[r2SCAN] SnCdSeTe (R3m, No. 160), neutral missing Te atom, 28-atom supercell: near-Fermi-level density of states (DOS, window half-width ≈ 0.4 eV) = 0.138 states/eV per atom
[PET-MAD-S 1.6 (machine-learned potential)] Ba2Se3S (P1, No. 1): transverse acoustic velocity vT in polycrystalline form = 1.633 km/s, Debye temperature from elastic constants = 170.5 K
[GFN1-xTB (tight binding)] SnSi3Ge4 (Cm, No. 8), neutral missing Sn atom, 32-atom supercell: calculated E_gap (HOMO-LUMO) = 0.000 eV
[PBEsol] FeCoB2 (Pmc21), (010) surface, 3.9 Å film: γ_surf = 3.34 J m-2
[HSE06@PBE] LiAl5O8 (Pmna, No. 53): calculated largest energy gap near the Fermi level = 6.948 eV, calculated E_gap (HOMO-LUMO) = 6.948 eV
[PET-OMat-S (machine-learned potential)] BiSb3Se2Te4 (Cm), sheet, 1 layer (remark: doubtful: it includes the strain energy of another functional's geometry): ΔHf = -0.21 eV atom⁻¹
[PBEsol+D3(BJ)] InAlO3 (R3c, No. 161): calculated largest energy gap near the Fermi level = 2.200 eV, calculated E_gap (HOMO-LUMO) = 2.200 eV
[LDA] alpha-strontium disilicide, (001) facet, slab thickness = 9.7 Å (remark: doubtful: it includes the strain energy of another functional's geometry): γ_surf = 1.04 J m-2
[PBE+D3] antifluorite dipotassium selenide, (111) facet, slab thickness = 4.3 Å: calculated minimum vertical band gap = 2.100 eV
[PBEsol] TaPtSi2 (Pmn21), (100) surface, 5.2 Å film: near-Fermi-level density of states (DOS, window half-width ≈ 0.2 eV) = 0.532 states/eV per atom
[r2SCAN] FeB-type titanium monosilicide (Pnma, No. 62), neutral missing Ti atom, Ti-rich limit, 32-atom supercell: formation energy E_f = 3.43 eV
[PBEsol] lonsdaleite-type elemental tin, (0001) facet, film thickness: 11.4 Å, termination: H: work function = 4.42 eV
[PBEsol] Cu3Sn (P63/mmc, No. 194): ΔHf = -0.04 eV atom⁻¹ [experiment: Cu3Sn (ε): formation enthalpy = -31 kJ/mol (298 K)]
[r2SCAN+rVV10] In4AsP3 (P-43m, No. 215): bulk modulus = 67 GPa
[PBE] LiCa4GaAs4 (Cm, No. 8), (010) facet, slab thickness = 4.2 Å: average nearest-neighbor distance = 2.631 Å, vertical distance between the film's topmost and bottommost nuclei = 5.185 Å, smallest interatomic separation = 2.356 Å
[PBE+D3(BJ)] CdZnSSe (R3m, No. 160): ΔHf = -0.71 eV atom⁻¹
[PBE] wolfram: atomic volume = 16.1 Å^3/atom [experiment: volume = 15.85 Å³/atom (diffraction)]
[PBEsol] Zr3Ti5N4 (Amm2, No. 38), neutral missing N atom (next to 4 Ti and 2 Zr), 24 atoms per supercell, pure elements as reference: formation energy E_f = 4.42 eV
[PBE] TiTaNbC3 (Imm2, No. 44), (010) facet, slab thickness = 4.4 Å: work function = 3.45 eV
[PET-OMat-S (machine-learned potential)] Cs2ZrPAs (Immm, No. 71), (100) facet, slab thickness = 7.8 Å: γ_surf = 0.24 J m-2
[PBEsol] copper aluminum telluride (R-3m, No. 166), (11-20) facet, slab thickness = 6.0 Å (remark: doubtful: it includes the strain energy of another functional's geometry): γ_surf = 0.64 J m-2
[r2SCAN] CsRb3H4 (Pm-3m, No. 221), neutral missing Rb atom, 32 atoms per supercell, pure elements as reference (remark: doubtful: it includes the strain energy of another functional's geometry): formation energy E_f = 3.02 eV
[LDA] CoAl7 (P2/m, No. 10), (110) facet, slab thickness = 4.8 Å (remark: doubtful): near-Fermi-level density of states (DOS, window half-width ≈ 0.2 eV) = 0.349 states/eV per atom
[PBE] W3Ge2Si4 (Fmm2, No. 42), (100) facet, slab thickness = 4.6 Å: γ_surf = 1.90 J m-2
[PBE] valentinite (diantimony trioxide), (001) facet, slab thickness = 5.4 Å: IP = 5.70 eV
[PBE0@PBE] Cd5ZnS2Se4 (P3m1, No. 156), neutral native Zn interstitial, 36-atom supercell (remark: doubtful): calculated largest energy gap near the Fermi level = 1.438 eV, calculated E_gap (HOMO-LUMO) = 1.438 eV
[PBEsol] GaAlS3 (C2/m, No. 12), (010) facet, slab thickness = 3.6 Å: average nearest-neighbor distance = 2.233 Å, vertical distance between the film's topmost and bottommost nuclei = 3.423 Å, smallest interatomic separation = 2.218 Å
[PBE] rock-salt MnO (Fm-3m) (remark: not the ground state): near-Fermi-level density of states (DOS, window half-width ≈ 0.4 eV) = 0.400 states/eV per atom, near-EF spin polarization = 29.33 %, maximum local spin moment = 4.321 μ_B [experiment: ordered moment = 4.58 μB (for Mn)]
[PBE+D3(BJ)] HfTiSe4 (C2/m, No. 12), nanosheet, 2L: average nearest-neighbor distance = 2.582 Å, thickness between the outermost atoms = 9.233 Å, average interlayer spacing = 6.022 Å
[PBEsol] gallium(III) nitride, (10-10)-cut slab, ~14 Å thick, outermost Ga replaced by Al: calculated band-gap energy = 1.74 eV
[PBE] Y4As3F3 (P2/m, No. 10), substitutional O impurity at the F site (2-fold site), x_O = 8.33%: unit cell dimension a = 5.995 Å, cell length b = 4.388 Å, c lattice constant = 8.971 Å, average distance from the dopant site to its 2 nearest neighbors = 1.993 Å, lattice volume change on a per-atom basis = -0.399 %
[rev-vdW-DF2] SnGeSb4Te8 (C2/m, No. 12), nanosheet, 1-layer-thick film: electron affinity χ = 4.38 eV